We ran r2SCAN+rVV10 on IrBiYO₅ [P1̄] (remark: the magnetic order is undecided) and found that its largest local moment is 0.09 μB, its magnetisation μ0M is 0.02 T, its abs((N_↑ − N_↓)/(N_↑ + N_↓)) at EF is 35 % and its energy of the lowest non-ferromagnetic order relative to the ferromagnetic state is 0.0 meV per magnetic atom. When SrTiO [P4/nmm] is calculated with DFT-r2SCAN, the mean atomic volume is 18.2 A^3/atom. When Sc2Ge5 [C2/m] is calculated with DFT-r2SCAN, the ΔHf is -0.42 eV atom⁻¹. When Be₃Pd₂Fe [P4/mmm] is calculated with DFT (LDA), the elastic shear modulus is 107 GPa and the tensile modulus is 274 GPa. When Cd₃HgTl₂Te₅ [Pm] is calculated with r2SCAN+rVV10, the B0 is 36 GPa. We ran G0W0 with the Bethe-Salpeter equation (from r2SCAN) on LiSiBO₄ [I4̄] (remark: estimated for the indirect exciton, with the direct one at 9.61 eV) and found that its calculated optical band gap (G0W0-BSE) is 9.06 eV. When HfO₂ [Pbcn] (no spin) is calculated with r2SCAN+rVV10, the mean atomic volume is 12.1 A^3/atom. Experiment gives HfO2 (P21/c) a volume of 11.53 Å³/atom (diffraction). We ran r2SCAN+U on CoZn₂F₆ [P4̄2₁m] and found that its ρ is 4.84 g/cm3 and its formation energy with respect to competing phases is 0 meV atom⁻¹. We ran DFT-r2SCAN on the (331) surface of BeO [Fm-3m] and found that its surface energy σ is 0.26 J m⁻². We ran DFT-r2SCAN on AlCoNa₂O₄ [Imma] and found that its calculated band gap Eg is 1.86 eV. We ran derived from diffusion Monte Carlo on cohesion (with LDA's fixed nodes) and from the RPA on formation and cohesion (on r2SCAN's orbitals) on MgB₂C₆ [P2₁/c] and found that its cohesive-energy deficit in the random-phase approximation (RPA) is 0.38 eV atom⁻¹. We ran DFT-r2SCAN on AlMn₆V₃Si₂ [Immm] and found that its magnetic moment is 1.15 Bohr magnetons per atom. When RuBiO₅ [P1̄] is calculated with r2SCAN+rVV10, the mean atomic volume is 13.9 A^3/atom. When cubic Co₃O₄ is calculated with r2SCAN+U, the elastic shear modulus is 89 GPa and the tensile modulus is 235 GPa. When it is measured, the shear modulus is 83.7 GPa (polycrystal, 295 K, resonant ultrasound spectroscopy) and the Young's modulus is 219 GPa (polycrystal, 295 K, resonant ultrasound spectroscopy). We ran r2SCAN+U on V₂MnF₆ [P4₂/mnm] and found that its ρ is 3.93 g/cm3 and its formation energy with respect to competing phases is 2 meV atom⁻¹. When TmNa₃Sb₂ [Ia3̄] is calculated with DFT-r2SCAN (remark: 4f moments left out), the magnetic moment is 0.00 Bohr magnetons per atom. We ran PBEsol+DMFT at 600 K with a fixed double counting on V6Fe12Ga5Ge [Cmmm] and found that its minimum of the magnetic-ion character at the VBM and at the CBM (DMFT, 0 if gapless or if the gap is set by a wide band) is 0.00 % and its mean persistent Fe moment (DMFT) is 0.28 μB. When Mg₃YN₃ [P6₃/mmc] is calculated with DFT-r2SCAN, the mean atomic volume is 13.1 A^3/atom. We ran r2SCAN+U on Co₂GeO₅ [P1̄] and found that its ΔHf is -1.41 eV atom⁻¹. When CrTi₃N [Pm3̄m] is calculated with DFT-r2SCAN, the largest local moment is 3.43 μB, the magnetisation μ0M is 0.46 T, the abs((N_↑ − N_↓)/(N_↑ + N_↓)) at EF is 27 % and the energy of the lowest non-ferromagnetic order relative to the ferromagnetic state is 132 meV per magnetic atom. When Nb5Co4Ge [Cm] is calculated with DFT-r2SCAN (remark: the magnetic order is undecided), the largest local moment is 1.89 μB, the magnetisation μ0M is 0.26 T, the abs((N_↑ − N_↓)/(N_↑ + N_↓)) at EF is 0.00 % and the energy of the lowest non-ferromagnetic order relative to the ferromagnetic state is -7 meV per magnetic atom. We ran DFT-r2SCAN on AlNbO4 [Pbcn] and found that its elastic shear modulus is 120.1 GPa and its tensile modulus is 310 GPa. When Mn₄HfP₂ [P4₂/mnm] is calculated with DFT-r2SCAN, the elastic shear modulus is 87 GPa and the tensile modulus is 213 GPa. We ran DFT-r2SCAN on the (101) surface of NaAgSn2F10·2H2O [C2/m] and found that its surface energy σ is 0.19 J m⁻². We ran DFT-r2SCAN on AgCsI₂ [Cmc2₁] and found that its B0 is 13 GPa. When Re₂Nb₂Ba₃K₂O₁₃(010) [Cmcm] is calculated with DFT-r2SCAN, the surface energy σ is 0.45 J m⁻². We ran r2SCAN+U on Fe₃O₂F₅ [Cc] and found that its ρ is 4.35 g/cm3 and its formation energy with respect to competing phases is 25 meV atom⁻¹. When CrAlCoBSe₆ [P1] is calculated with r2SCAN+rVV10, the mean atomic volume is 20.4 A^3/atom. When CeVO4 [P2/c] is calculated with DFT-r2SCAN, the ρ is 5.90 g/cm3, the formation energy with respect to competing phases is 101 meV atom⁻¹ and the cohesion energy is 6.48 eV atom⁻¹. In the lab, CeVO4 (I41/amd) shows a density of 4730 kg/m³ (295 K). We ran r2SCAN+U on Mn2SiO6 [Pnnm] and found that its energy of the lowest non-ferromagnetic order relative to the ferromagnetic state is -18 meV per magnetic atom. We ran DFT-r2SCAN on PdRhFe₂(112) [I4/mmm] and found that its E_vac − EF is 4.66 eV. We ran r2SCAN+rVV10 on Zn2AuSbO6 [P21/c] and found that its ρ is 6.85 g/cm3, its formation energy with respect to competing phases is 132 meV atom⁻¹ and its cohesion energy is 3.89 eV atom⁻¹.